{"formula": "Cu4Zn2Al", "sg": "No. 139", "xc": "GGA-PBEsol", "ρ(300 K) [μΩ·cm]": 6}
{"formula": "In2GaSb3", "sg": "No. 156", "xc": "r²SCAN", "lowest ω_opt(Γ) (< 0 if imaginary) [cm⁻¹]": 24.54}
{"formula": "Sr4AsBiO", "sg": "No. 107", "case": "same cell size and shape as Sr4SbBiO", "xc": "r²SCAN", "calculated Eg^dir [eV]": 1.561}
{"formula": "Sc4Zn3CdSn4", "sg": "No. 44", "xc": "LDA", "remark": "doubtful: it includes the strain energy of another functional's geometry", "enthalpy of formation [eV atom⁻¹]": -0.5}
{"formula": "Al3P2As", "sg": "No. 119", "xc": "GFN1-xTB (tight binding)", "lowest ω_opt(Γ) (< 0 if imaginary) [cm⁻¹]": 82.00}
{"formula": "Ca4Al3GaAs4O4", "sg": "No. 1", "xc": "GGA-PBEsol", "bulk elastic modulus [GPa]": 66}
{"formula": "Y4Hf3ZrPb4", "sg": "No. 12", "xc": "r²SCAN", "DOS near EF (about ±0.4 eV) [states/eV per atom]": 1.094}
{"formula": "InGaS2", "sg": "No. 160", "case": "-1% axial strain in the [0001] direction", "xc": "HSE06+D3(BJ)", "calculated energy gap [eV]": 1.9}
{"formula": "BeMg3SeTeS2", "sg": "No. 8", "case": "-1.6% axial strain in the [010] direction", "xc": "r²SCAN", "distance from Te to its farthest first-shell neighbor [angstrom]": 2.790, "mean transverse strain ε_trans [%]": 0.493}
{"formula": "B8 MgTe", "case": "+1.5% (0001) biaxial strain, out-of-plane dimension fixed", "xc": "evGW0@r²SCAN", "calculated Eg^dir [eV]": 3.013, "measured": "unstrained MgTe (F-43m): band gap 3.5 eV (quoted in the Experimental column of Table 1)"}
{"formula": "MgZnO2", "sg": "No. 160", "case": "-1.5% (0001) biaxial strain, out-of-plane dimension fixed", "xc": "HSE06", "calculated Eg^dir [eV]": 3.250, "measured": "MgZnO2 (alloy, P63mc): band gap 4.5 eV (film)"}
{"formula": "SrPt3Si2", "sg": "No. 191", "xc": "GGA-PBEsol", "elastic stiffness c44 [GPa]": 64.99, "free-carrier plasma energy averaged over all directions [eV]": 5.769, "ωp (basal plane) [eV]": 4.184, "Drude ħω_p (c-axis component) [eV]": 8.053, "orientation-averaged ρλ product [10⁻¹⁶ Ω m²]": 11.11, "basal-plane ρλ [10⁻¹⁶ Ω m²]": 16.55}
{"formula": "CrGe", "sg": "No. 198", "case": "biaxial ε∥ = +1%, (001) plane", "xc": "GGA-PBEsol", "net magnetic moment μ [Bohr magnetons per atom]": 0.4}
{"formula": "TiIrSi2", "sg": "No. 26", "xc": "LDA", "average volume per atom [Å³/atom]": 14}
{"formula": "Ag2SeI4", "sg": "I4/m", "xc": "GGA-PBEsol", "lowest ω_opt(Γ) (< 0 if imaginary) [cm⁻¹]": 34.46, "average ε∞": 7.723, "direction-averaged n(0)": 2.779}
{"formula": "Na2Ag2Al", "sg": "No. 71", "xc": "r²SCAN+SOC", "calculated energy gap [eV]": 0.0}
{"formula": "Cd2As2O7", "sg": "No. 15", "xc": "HSE06", "remark": "doubtful", "enthalpy of formation [eV atom⁻¹]": -1.3}
{"formula": "BaSbO3", "sg": "No. 12", "xc": "r²SCAN", "average volume per atom [Å³/atom]": 15}
{"formula": "Ca4Ir2PdPtZn2", "sg": "No. 8", "xc": "GGA-PBEsol", "average volume per atom [Å³/atom]": 20}
{"formula": "TaTi3", "sg": "I4/mmm", "case": "on the lattice of TaAl3", "xc": "HISS", "calculated energy gap [eV]": 0.0, "measured": "unstrained TaTi3 (phase not stated): band gap 0 eV (a metal, no gap)"}
{"formula": "Sc2CuRh3Si4", "sg": "No. 21", "xc": "LAK", "remark": "doubtful: it includes the strain energy of another functional's geometry", "E_mix (ref. ScRh2Si2 and ScCu2Si2, both I4/mmm) [meV/atom]": 20.23}
{"formula": "MgCdZn3S5", "sg": "R3m", "xc": "r²SCAN", "lattice parameter a [angstrom]": 3.907, "length of lattice vector c [angstrom]": 48.33, "density [g cm⁻³]": 3.846, "average nearest-neighbour interatomic distance [angstrom]": 2.364}
{"formula": "Hf2TaNbC4", "sg": "No. 25", "xc": "r²SCAN", "DOS near EF (about ±0.2 eV) [states/eV per atom]": 0.272}
{"formula": "Cd2Zn5Te7", "sg": "R3m", "xc": "Stillinger-Weber (force field)", "elastic stiffness c44 [GPa]": 17.11, "ν_VRH": 0.319, "polycrystalline longitudinal elastic wave velocity vl [km/s]": 3.674, "isotropic aggregate VS [km/s]": 1.893, "Debye characteristic temperature from elastic data [K]": 203.4}
{"formula": "Fe3RuPt4", "sg": "No. 139", "xc": "r²SCAN", "remark": "not the ground state", "DOS near EF (about ±0.4 eV) [states/eV per atom]": 0.600, "spin polarization near EF [%]": -7.86, "VRH shear modulus G [GPa]": 111.5, "E_Hill [GPa]": 288.7, "Γ-point frequency of the computational cell's topmost phonon branch [cm⁻¹]": 239.0, "largest local magnetic moment (spin contribution) [μB]": 3.317}
{"formula": "Y2In2GaN5", "sg": "No. 166", "case": "biaxial ε∥ = -1.5%, (10-10) plane", "xc": "CHGNet 0.3.0 (machine-learned potential)", "lowest ω_opt(Γ) (< 0 if imaginary) [cm⁻¹]": -161.5}
{"formula": "Ni5SiAs", "sg": "No. 123", "xc": "MACE-MPA-0 (machine-learned potential)", "average volume per atom [Å³/atom]": 12}
{"formula": "Ti3Ru2Au", "sg": "No. 123", "xc": "GGA-PBEsol", "basal-plane ρλ [10⁻¹⁶ Ω m²]": 9.179, "ρλ figure of merit for c-axis transport [10⁻¹⁶ Ω m²]": 15.39, "ν_VRH": 0.343, "polycrystalline longitudinal elastic wave velocity vl [km/s]": 5.383, "isotropic aggregate VS [km/s]": 2.632, "Debye characteristic temperature from elastic data [K]": 356.8}
{"formula": "CaGe2Br6", "sg": "No. 166", "xc": "r²SCAN+rVV10", "directionally averaged hole effective mass (harmonic mean) [m0]": 1.999}
{"formula": "MgSc2Ru", "sg": "No. 123", "xc": "LDA", "remark": "without LO-TO splitting", "ω_max(Γ) [cm⁻¹]": 288}
{"formula": "TiZn2Si", "sg": "No. 123", "case": "biaxial ε∥ = -1%, (001) plane", "xc": "SOGGA", "lowest ω_opt(Γ) (< 0 if imaginary) [cm⁻¹]": 164.7}
{"formula": "Mg3HgO4", "sg": "Pmmm", "xc": "PET-OMAD-S (machine-learned potential)", "average volume per atom [Å³/atom]": 11}